PBEsol run on β-zinc pyrophosphate finished: mean atomic volume = 10.8 Å³ per atom; vs experimental value: Zn2P2O7 (C2/c): volume 11.02 Å³/atom (350 K, diffraction)
rSCAN run on trigonal Ta₂TiWC₂ (No. 156) finished: mean atomic volume = 13.2 Å³ per atom
mBEEF run on orthorhombic VRuO₄ (No. 65) finished: mean atomic volume = 10.0 Å³ per atom
LDA run on monoclinic HfSnSSe₃ (No. 8) finished: mean atomic volume = 23.6 Å³ per atom
Stillinger-Weber (force field) run on rhombohedral CdZn₄S₅ (No. 160) finished: mean atomic volume = 20.7 Å³ per atom
PBEsol run on tetragonal La₃Cu (No. 123) finished: mean atomic volume = 28.0 Å³ per atom
PET-OMat-S (machine-learned potential) run on orthorhombic Zr₃SeS (No. 63) finished: mean atomic volume = 20.7 Å³ per atom
r²SCAN run on orthorhombic AlBN₂ (No. 31) finished: mean atomic volume = 8.0 Å³ per atom
PBEsol run on cubic PtS₂ (platinum disulfide) (No. 227) finished: mean atomic volume = 20.6 Å³ per atom; vs experimental value: PtS2 (P-3m1): volume 18.26 Å³/atom (diffraction)
PBEsol run on open-framework silicon (Si24) finished: mean atomic volume = 21.6 Å³ per atom; vs experimental value: Si (Fd-3m): volume 20.02 Å³/atom (300 K, diffraction)
r²SCAN run on rhombohedral BaMgCu₂ (No. 160) finished: mean atomic volume = 25.3 Å³ per atom
HSE06 run on cubic HgNi (No. 221), under biaxial strain of -1.5% in the (001) plane finished: mean atomic volume = 15.1 Å³ per atom; vs experimental value: unstrained HgNi (P4/mmm): volume 13.98 Å³/atom (diffraction)
N12 run on monoclinic V₅Mo (No. 10) finished: mean atomic volume = 13.4 Å³ per atom
PBEsol run on orthorhombic GeSi₂ (No. 74), +1% [010] uniaxial strain finished: mean atomic volume = 21.0 Å³ per atom
MS-B86bl run on tetragonal CuHfP₂ (No. 129) finished: mean atomic volume = 14.6 Å³ per atom
r2SCAN+SOC run on monoclinic Ga₂S₂Te (No. 9), -1.5% [100] uniaxial strain finished: mean atomic volume = 25.9 Å³ per atom